Volume, by material and method

Tb3GaO6 (Cmc21)
- experiment: 13.64 Å³/atom (diffraction)
- calculated, r2SCAN: 13.43 Å³/atom
- calculated, HSE06: 13.44 Å³/atom
- calculated, r2SCANh: 13.36 Å³/atom

Ba2ZnN2 (I4/mmm)
- experiment: 22.51 Å³/atom (diffraction)
- calculated, TPSS: 22.51 Å³/atom
- calculated, PBE: 22.85 Å³/atom
- calculated, LDA: 21.14 Å³/atom
- calculated, r2SCAN: 22.5 Å³/atom
- calculated, PBEsol: 21.91 Å³/atom

Cu3Mg(OH)6Cl2 (P-3m1)
- experiment: 10.88 Å³/atom (293 K, diffraction)
- calculated, rVV10: 11.04 Å³/atom
- calculated, PBE: 11.24 Å³/atom
- calculated, HSEsol: 10.52 Å³/atom
- calculated, optB86b-vdW: 10.74 Å³/atom
- calculated, LDA: 10.04 Å³/atom

Y2Mn2O7 (Fd-3m)
- experiment: 11.03 Å³/atom (diffraction)
- experiment: 11.06 Å³/atom (298 K, diffraction)
- calculated, PET-OMat-S+D3(BJ) (machine-learned potential): 11.26 Å³/atom
- calculated, PBEsol: 10.88 Å³/atom
- calculated, HSE06: 10.92 Å³/atom
- calculated, r2SCAN: 11.02 Å³/atom
- calculated, SevenNet-0 (machine-learned potential): 11.54 Å³/atom

pyrite-type CuS2
- experiment: 16.17 Å³/atom (diffraction)
- calculated, PBE: 16.44 Å³/atom
- calculated, PET-OMat-S (machine-learned potential): 16.35 Å³/atom
- calculated, PBEsol: 15.51 Å³/atom
- calculated, r2SCAN: 16.13 Å³/atom
- calculated, LDA: 15.09 Å³/atom

LiRuIn2 (Fm-3m)
- experiment: 16.69 Å³/atom (diffraction)
- calculated, a learned potential, on a structure that the potential relaxed and DFT didn't, by a learned potential, on a structure that it relaxed and DFT didn't: 16.62 Å³/atom

Magnéli phase V9O17
- experiment: 9.96 Å³/atom (diffraction)
- calculated, r2SCAN: 9.897 Å³/atom
- calculated, SevenNet-l3i5 (machine-learned potential): 10.53 Å³/atom
- calculated, r2SCAN+U: 10.03 Å³/atom
- calculated, PBEsol: 9.739 Å³/atom

Ta3O8 (Pmma)
- experiment: 13.02 Å³/atom (diffraction)
- calculated, PBEsol: 13.42 Å³/atom
- calculated, SevenNet-l3i5 (machine-learned potential): 13.83 Å³/atom
- calculated, HSE06: 13.39 Å³/atom
- calculated, HSEsol: 13.17 Å³/atom
- calculated, r2SCAN: 13.44 Å³/atom

Na2ZnGe2S6 (Cc)
- experiment: 22.68 Å³/atom (293 K, diffraction)
- calculated, LDA: 21.67 Å³/atom
- calculated, r2SCAN-L: 23.13 Å³/atom
- calculated, PBE0: 23.95 Å³/atom
- calculated, r2SCAN: 23.32 Å³/atom
- calculated, HSE06: 24.03 Å³/atom

marcasite-type RuAs2
- experiment: 16.61 Å³/atom (diffraction)
- calculated, MACE-MPA-0 (machine-learned potential): 17.1 Å³/atom
- calculated, LDA: 16.34 Å³/atom
- calculated, HSE06: 16.52 Å³/atom
- calculated, r2SCAN: 16.86 Å³/atom
- calculated, PBE: 17.18 Å³/atom

CuHgSeBr (Pmma)
- experiment: 25.45 Å³/atom (diffraction)
- calculated, r2SCAN+rVV10: 25.37 Å³/atom
- calculated, PBE: 27.42 Å³/atom
- calculated, r2SCAN+D4: 25.64 Å³/atom
- calculated, HSE06+D3: 24.95 Å³/atom

TbBi2O4Br (P4/mmm)
- experiment: 17.27 Å³/atom (diffraction)
- calculated, r2SCAN: 17.49 Å³/atom
- calculated, r2SCAN+rVV10: 17.21 Å³/atom
- calculated, PBE: 18.04 Å³/atom
- calculated, r2SCAN+D4: 17.27 Å³/atom

Sb2S3 (Pnma)
- experiment: 24.22 Å³/atom (128 K, diffraction)
- experiment: 24.30 Å³/atom (diffraction)
- calculated, LDA: 22.98 Å³/atom
- calculated, SevenNet-0+D3(BJ) (machine-learned potential): 22.74 Å³/atom
- calculated, SevenNet-l3i5+D3(BJ) (machine-learned potential): 23.38 Å³/atom
- calculated, MACE-MPA-0+D3(BJ) (machine-learned potential): 23.98 Å³/atom
- calculated, PET-OMAD-S+D3(BJ) (machine-learned potential): 21.76 Å³/atom

C27H18Br2 (C2)
- experiment: 11.90 Å³/atom (153 K, diffraction)
- calculated, r2SCAN+rVV10: 11.38 Å³/atom

Pb2SiSe4 (P21/c)
- experiment: 27.97 Å³/atom (diffraction)
- calculated, GFN1-xTB (tight binding): 25.37 Å³/atom
- calculated, PBE: 31.14 Å³/atom
- calculated, r2SCAN: 29.88 Å³/atom
- calculated, PBEsol: 27.88 Å³/atom
- calculated, PET-OMAD-S (machine-learned potential): 27.74 Å³/atom

double perovskite Ba2GdNbO6 (I4/m)
- experiment: 15.33 Å³/atom (diffraction)
- calculated, r2SCAN: 15.37 Å³/atom
- calculated, PBE: 15.62 Å³/atom
- calculated, PBEsol: 15.03 Å³/atom
- calculated, PBE+D3: 15.31 Å³/atom
- calculated, LDA: 14.63 Å³/atom